Within HSE06 hybrid DFT, CdS2O3·2H2O [P21/c] is found to have a computed band gap of 4.82 eV.
Within DD-r2SCANH, sulfur dioxide [Aea2] is found to have a computed band gap of 6.65 eV.
Within HSE06 hybrid DFT, V₂O₃(SeO₄)₂ [C2/c] is found to have a computed band gap of 3.80 eV.
Sr₂CaP₄ [Fdd2] was studied in HSE06 hybrid DFT, where its computed band gap equals 1.54 eV.
BaMgF4 [C2/c] was studied in HSE06 hybrid DFT, where its computed band gap equals 8.42 eV. In the lab, BaMgF4 (Cmc21) shows an optical gap of 9.5 eV (absorption onset from transmission and excitation spectra).
Within r2SCAN meta-GGA, Y₂Ir₆B [Fm3̄m] is found to have a computed band gap of 0.00 eV.
Within r2SCAN+U, LiCuPO4 [I-4] is found to have a computed band gap of 1.96 eV.
Within HSE06 hybrid DFT, strontium indate [Fd3̄m] is found to have a computed band gap of 3.35 eV. Experiment gives SrIn2O4 (tunnel structure, Pnma) a band gap of 3.6 eV.
Cu2Te [Fm-3m] was studied in r2SCAN meta-GGA, where its computed band gap equals 0.28 eV. Experimentally, Cu2Te (phase not stated) has an optical gap of 1.04 eV (approximate, optical).
Within evGW0, ReAlGe [I4mm] is found to have a computed band gap of 0.28 eV.
Cs3IrO4 [Pnma] was studied in r2SCAN meta-GGA, where its computed band gap equals 0.63 eV.
Within HSE06 hybrid DFT, BaSO4 [I41/amd] is found to have a computed band gap of 7.74 eV.
Within HSE06 hybrid DFT, half-Heusler LaPdBi is found to have a computed band gap of 0.48 eV. Measurements on it find a band gap of 0.05 eV (polycrystal, Arrhenius slope of high-temperature resistivity).
ZrFeSi [Pnma] (ISPIN = 1) was studied in r2SCAN meta-GGA, where its computed band gap equals 0.00 eV.
CaHgZn2S4 [I-42m] was studied in GW (G₀W₀@HSE06), where its computed band gap equals 3.18 eV.
MgGa₂SnN₄ [I4̄2m] was studied in HSE06 hybrid DFT, where its computed band gap equals 2.40 eV.
Within HSE06 hybrid DFT, gamma-sodium tetrafluoroberyllate is found to have a computed band gap of 9.14 eV.
PbHfS₃ [Pnma] was studied in r2SCAN meta-GGA, where its computed band gap equals 1.73 eV.
Within HSE06 hybrid DFT, ordered Mg₀.₈Zn₀.₂O [I4/m] is found to have a computed band gap of 5.22 eV.
Nb₅Ni₄P₄ [I4/m] was studied in r2SCAN meta-GGA, where its computed band gap equals 0.00 eV.
Within HSE06 hybrid DFT, YCrWO₆ [Pna2₁] is found to have a computed band gap of 3.55 eV.
LiLa2RuO6 [P21/c] was studied in HSE06 hybrid DFT, where its computed band gap equals 2.53 eV.
Zr₂TcIr [Fm3̄m] was studied in r2SCAN meta-GGA, where its computed band gap equals 0.00 eV.
Within HSE06 hybrid DFT, MgAl2SnN4 [I-42m] is found to have a computed band gap of 3.38 eV.
Cs₂V₅O₁₃ [I4mm] was studied in HSE06 hybrid DFT, where its computed band gap equals 2.45 eV.
BaPtI6 [C2/c] was studied in HSE06 hybrid DFT, where its computed band gap equals 1.59 eV.
Within DD-RSH-CAM with spin-orbit coupling, SrIn₂P₂ [P6₃/mmc] is found to have a computed band gap of 1.02 eV.
Within HSE06 hybrid DFT, Bi₃InS₆ [R3m] is found to have a computed band gap of 1.34 eV.
Within HSE06 hybrid DFT, potassium bromide [Pm3̄m] is found to have a computed band gap of 5.19 eV. When KBr (phase not stated) is measured, the band gap is 7.4 eV (from Wannier series limit, n=1 and 2 lines, optical exciton series).
Na₆Ti₂O₇ [P2/c] was studied in DD-r2SCANH, where its computed band gap equals 6.93 eV.
Within r2SCAN meta-GGA, MgPtO₃ [R3c] is found to have a computed band gap of 1.61 eV.
Li₆ZnCl₈ [Fm3̄m] (start: r²SCAN) was studied in GW (G₀W₀@r2SCAN), where its computed band gap equals 7.57 eV.